Computed values

1. Hf5S6Se4 (P3m1): HSE06@PBE computed bandgap energy 0.9 eV; vs experiment: HfS1.2Se0.8 (alloy, CdI2-type layered hexagonal, P-3m1): band gap 1.66 eV (300 K, optical absorption)
2. Pd8PtFe2Mn (Pmm2), on the lattice of MnFe2PtNi8: PBEsol magnetization M 1.0 Bohr magnetons per atom
3. Cu4OS (P-43m), +2% uniaxial strain along [111], other dimensions held: PET-OMAD-S+D3(BJ) (machine-learned potential) strain energy per atom 1.727 meV/atom, stress along the uniaxial loading direction (positive for tension) 1.613 GPa
4. Al2Ga2La3Cl (Cm): RPBE (remark: doubtful: it includes the strain energy of another functional's geometry) heat of formation -0.9 eV atom⁻¹
5. TaZr2TiSi4 (Pmm2), +0.8% uniaxial strain along [010]: PET-OMAD-S (machine-learned potential) atomic volume 16 Å3/atom
6. Ni9Na5O16 (P2/m): PBE+U atomic volume 10 Å3/atom
7. ordered In0.5Ga0.5S (P-6m2), on the lattice of InGaSe2: PBE0@PBE computed lowest direct band-gap energy E_dir 1.888 eV
8. ordered AuCl0.75Br0.25 (P4/mmm): PBEsol (remark: doubtful) average DOS within approximately ±0.2 eV of the Fermi level 0.230 states/eV per atom
9. BaSrHfNbO6 (P4/nmm): PBE heat of formation -3.1 eV atom⁻¹
10. face-centered cubic tantalum: r2SCAN average DOS within approximately ±0.2 eV of the Fermi level 1.105 states/eV per atom, mean Fermi speed 5.856 10⁵ m/s, structural energy difference ΔE relative to the bcc phase 236.9 meV/atom
11. NiPtFe2 (Pmmm), -1.6% biaxial strain in the (010) plane: PBEsol lattice parameter along the a axis 2.567 Å, lattice parameter b 3.679 Å, lattice parameter c 5.065 Å, ρ 12.68 g/cm³, average nearest-neighbor distance 2.459 Å, minimum first-shell coordination distance d_min of Pt 2.533 Å
12. K2SnGeCl6 (Pm): PBEsol atomic volume 29 Å3/atom